Calculated properties

half-Heusler ZrIrSb | HSE | calculated band gap 2.1 eV; vs measured: optical gap 1.9 eV (diffuse reflectance)
AlB4N5 (Imm2) | r²SCAN | lowest optical phonon at the zone centre (negative if imaginary) 307.1 cm⁻¹ | mean lattice thermal conductivity at 300 K 189.2 W/(m K) | mean lattice thermal conductivity at 300 K with a single isotope of each element 216.3 W/(m K)
BaMg3O4 (Pm-3m) | MACE-MPA-0 (machine-learned potential) | volume 14 Å³ per atom
Sc2Rh4Cu2B (I4/mmm) | r²SCAN | lattice constant a 5.715 Å | lattice constant c 7.492 Å | density 8.678 g/cm³ | mean distance to the nearest neighbour 2.196 Å
Pd3B (P6_322) | r²SCAN | volume 13 Å³ per atom; vs measured: Pd3B (Pnma): volume 12.49 Å³/atom (diffraction)
MgTi2Sn (P4/mmm) | DFT-LDA | formation energy -0.2 eV per atom
LaPd2Al (R-3m) | GGA-PBEsol | lowest optical phonon at the zone centre (negative if imaginary) 92.76 cm⁻¹
AsSbOS2 (P4/nmm) | DFT-LDA | density of states within about 0.2 eV of the Fermi level 0.040 states/eV per atom
AgTlSnCl6 (P312) | optB88-vdW | formation energy -1.0 eV per atom
Cu3Si (P6_3/mmc) | GGA-PBEsol | formation energy -0.1 eV per atom; vs measured: Cu3Si (phase not stated): formation enthalpy -13.6 kJ/mol
CsK2Cu3As2 (R-3m), under 4 GPa pressure | GGA-PBEsol (remark: without LO-TO splitting) | highest zone-center phonon 317 cm⁻¹
In2Ga3NAs4 (R3m) | DFT-LDA | volume 22 Å³ per atom
Ti2RuNiAl2 (P-6m2) | HSE (remark: doubtful: it includes the strain energy of another functional's geometry) | formation energy -0.6 eV per atom
Ni2Ge (P6_3/mmc) | PET-OMat-S (machine-learned potential) | lowest optical phonon at the zone centre (negative if imaginary) 91.98 cm⁻¹
ZnO (P6_3mc) | HSE | calculated band gap 2.4 eV; vs measured: ZnO (phase not stated): band gap 3.37 eV (bulk literature value)
ordered Zn0.2Cd0.8S0.2Se0.8 (Imm2) | GGA-PBEsol | volume 26 Å³ per atom
ordered SnSb1.5As1.5 (Fmm2) | PET-MAD-S 1.6 (machine-learned potential) (remark: doubtful: the cell and its end members may not have kept one structure) | energy of mixing from SnSb3 and SnAs3 in the Pmm2 structure -16.18 meV/atom
ordered AlTe0.25Se0.25S0.5 (R3m) | rVV10 | lowest optical phonon at the zone centre (negative if imaginary) 21.76 cm⁻¹
CaMg2H6 (P4/mmm), +2.4% biaxial strain in the (110) plane, other dimensions held | r²SCAN | energy relative to the unstrained cell 4.893 meV/atom | mean in-plane stress, positive in tension 2.650 GPa
ordered CsK0.5Rb0.5Te (P-4m2) | GW (G₀W₀@HSE06) | calculated band gap 3.4 eV
ordered Cd0.5Zn0.5Se0.75Te0.25 (Pm) | LAK | hole mass (harmonic mean over directions) 0.321 m_e
CsKIn2Cl6 (R3) | r²SCAN | formation energy -1.7 eV per atom
spinel CdIn2O4 (Fd-3m), -0.5% uniaxial strain along [001] | r²SCAN+D4 | energy relative to the unstrained cell 0.090 meV/atom | uniaxial stress, positive in tension -0.415 GPa
CsLiMgTe2 (C2/m) | MACE-MPA-0 (machine-learned potential) | lowest optical phonon at the zone centre (negative if imaginary) 34.96 cm⁻¹